{"formula": "CdZnLa2Cs2Te6", "sg": "Amm2, No. 38", "xc": "DD-r2SCANH", "calculated VBM–CBM gap [eV]": 2.96}
{"formula": "Nb2HfSi2C5", "sg": "R3m, No. 160", "xc": "r2SCAN meta-GGA", "lowest optical phonon frequency at Γ (imaginary shown as negative) [cm-1]": 42.65}
{"formula": "vacancy-ordered double perovskite Cs2TeBr6", "sg": "Fm-3m", "xc": "HSE06 hybrid DFT", "calculated VBM–CBM gap [eV]": 2.67, "measured": "optical gap = 1.9 eV (powder, absorption edge)"}
{"formula": "orthorhombic chromium monoboride", "case": "sheared by +2.25% between the [001] and [010] axes", "xc": "r2SCAN-L", "electronic density of states near the Fermi level (within about 0.2 eV) [states/eV per atom]": 0.671, "mean carrier speed at the Fermi energy [10⁵ m/s]": 3.293, "energy relative to the unstrained structure [meV atom⁻¹]": 2.866, "shear stress τ [GPa]": 4.986}
{"formula": "PtNa2Se2", "sg": "Cmc21, No. 36", "xc": "r2SCAN+D3(BJ)", "remark": "doubtful: it includes the strain energy of another functional's geometry", "formation enthalpy [eV/atom]": -0.97}
{"formula": "NbMoSi2", "sg": "Imm2", "xc": "r2SCAN meta-GGA", "cell volume per atom [Å³/atom]": 16.0}
{"formula": "PdTa2", "sg": "I4/mmm, No. 139", "xc": "AM05", "lowest optical phonon frequency at Γ (imaginary shown as negative) [cm-1]": 97.34}
{"formula": "Ti2Tl2O7", "sg": "C2/m, No. 12", "xc": "r2SCAN+D3(BJ)-ATM", "cell volume per atom [Å³/atom]": 14.5}